Ge$_{11}$Sn [R3], neutral antisite Ge on the Sn sublattice (GeSn), tin-rich, 48 atoms/cell by rVV10 (remark: doubtful: it includes the strain energy of another functional's geometry) -> formation energy -0.5 eV
Mg2Si [P-62m] by MS2 -> density of states within about 0.4 eV of the Fermi level 0.204 states/eV per atom
MgAl2O4 [I41/amd], Cr substituting for Mg, 1 in 4 by DFT-HSE06 (remark: doubtful: it includes the strain energy of another functional's geometry) -> substitution energy 3.1 eV
(11$\bar{2}$0) ordered In$_{0.5}$Ga$_{0.5}$F$_{3}$ surface [R$\bar{3}$], 12.9 Å thin film by DFT-HSE06 -> electron affinity 6.0 eV
TlGeI3 [Pnma], Pb substituting for Tl, 1 in 8 by r2SCAN+rVV10 -> substitution energy 1.6 eV
AlLi$_{5}$S$_{4}$ [P2$_{1}$/m], neutral Al self-interstitial (Al$_{i}$), supercell size: 40 atoms, reference: pure elements by DFT-PBEsol -> formation energy 4.3 eV
(110) AuCu$_{3}$Pd$_{2}$ surface [P4/mmm], 4.3 Å thin film by DFT-r2SCAN -> surface energy 1.5 J/m2
Na3MgHP2O8 [P-1], neutral P vacancy, 45-atom cell by DFT-r2SCAN -> mean outward shift of the defect site's first shell of neighbours -0.217 Å, largest shift of a host atom 1.190 Å
ordered Zr$_{1.5}$Ti$_{1.5}$Au [Pmm2] by HSE12s -> density of states within about 0.4 eV of the Fermi level 0.695 states/eV per atom
BiCuO$_{8}$W$_{2}$ [P1] by CAM-B3LYP -> computed widest gap near the Fermi level 5.621 eV, computed gap between filled and empty levels 5.621 eV [expt.: band gap 1.8 eV (powder, UV-visible absorption)]
K2PtAs2 [Cmcm], (100) surface, 6.3 Å film by HISS -> computed band gap 1.1 eV
Ca$_{4}$HfN$_{8}$Nb$_{3}$ [R$\bar{3}$m], neutral interstitial C atom (C$_{i}$), supercell size: 32 atoms, reference: pure elements by r2SCAN+SOC (remark: doubtful: it includes the strain energy of another functional's geometry) -> formation energy 3.9 eV
NpFe2Si2 [I4/mmm], (100) surface, 3.9 Å film by DFT (LDA) (remark: doubtful: the result may have an error that comes from the set-up or the analysis) -> largest spin moment on one atom 1.104 μB
(100) IrTiZn$_{2}$ surface [P2$_{1}$/m], 9.9 Å thin film by rVV10 -> work function 4.7 eV
(110) Al$_{3}$Fe$_{2}$Ru surface [P4/mmm], 6.2 Å thin film by DFT-HSE06 -> density of states within about 0.2 eV of the Fermi level 0.263 states/eV per atom, spin polarisation near the Fermi level 17.26 %, largest spin moment on one atom 2.907 μB
LaYBC2 [I4mm] by DFT-r2SCAN -> computed band gap 0.0 eV